crystal & symmetry & experiment & functional & remark & highest phonon wavenumber at q = 0 (without LO–TO splitting) [1/cm] \\
\hline
ClF$_{6}$Li$_{3}$ & No. 8 & - & HSE06 & without LO-TO splitting & 710 \\
F$_{6}$KMg$_{2}$Na & No. 38 & - & r²SCAN & without LO-TO splitting & 529 \\
α-HNaO & No. 63 & - & r2SCAN+rVV10 & without LO-TO splitting & 3790 \\
BaGaNdO$_{4}$ & No. 19 & - & r²SCAN & without LO-TO splitting & 705 \\
BaIO$_{6}$Y & No. 149 & - & r²SCAN & without LO-TO splitting & 694 \\
NaBP2O7 & Pcca & - & r2SCAN+rVV10 & without LO-TO splitting & 1311 \\
CuK$_{2}$Sb & No. 63 & - & r2SCAN+rVV10 & without LO-TO splitting & 248 \\
Lu$_{3}$Na$_{7}$O$_{12}$Ti$_{2}$ & No. 3 & - & HSE06 & without LO-TO splitting & 658 \\
Br$_{3}$GeK & No. 161 & - & r2SCAN+rVV10 & without LO-TO splitting & 207 \\
Li2SbO(BO3) & Cc & - & r²SCAN & without LO-TO splitting & 1421 \\
osarsite (AsOsS) & No. 14 & - & r²SCAN & without LO-TO splitting & 472 \\
langasite-type Ga$_{5}$La$_{3}$O$_{14}$Zr & - & - & r²SCAN & without LO-TO splitting & 752 \\
Cs2YCuBr6 & Fm-3m & - & r²SCAN & without LO-TO splitting & 188 \\
Cl$_{2}$Ge & No. 147 & - & r2SCAN+rVV10 & without LO-TO splitting & 284 \\
O$_{12}$Rb$_{4}$SbTa$_{3}$ & No. 5 & - & r²SCAN & without LO-TO splitting & 877 \\
NbO$_{3}$Rb & No. 160 & - & r²SCAN & without LO-TO splitting & 609 \\
zinc-blende BSb & - & - & r²SCAN & without LO-TO splitting & 599 \\
As$_{2}$PdRb$_{2}$ & No. 63 & - & r2SCAN+rVV10 & without LO-TO splitting & 288 \\
NaAs4O6I & P6/mmm & - & r2SCAN+rVV10 & without LO-TO splitting & 800 \\
TlNdS2 & Fd-3m & - & r²SCAN & without LO-TO splitting & 261 \\
CaLu2O4 & Pnma & - & r²SCAN & without LO-TO splitting & 664 \\
Tl2Te3 & Cc & - & r2SCAN+rVV10 & without LO-TO splitting & 151 \\
TlGeCl3 & R3c & - & r²SCAN & without LO-TO splitting & 309 \\
wurtzite ZnO & P63mc & highest zone-centre phonon 552 cm⁻¹ (the silent B1 mode, at 10 K, by inelastic neutron scattering, on a single crystal) & r2SCAN+rVV10 & without LO-TO splitting & 550 \\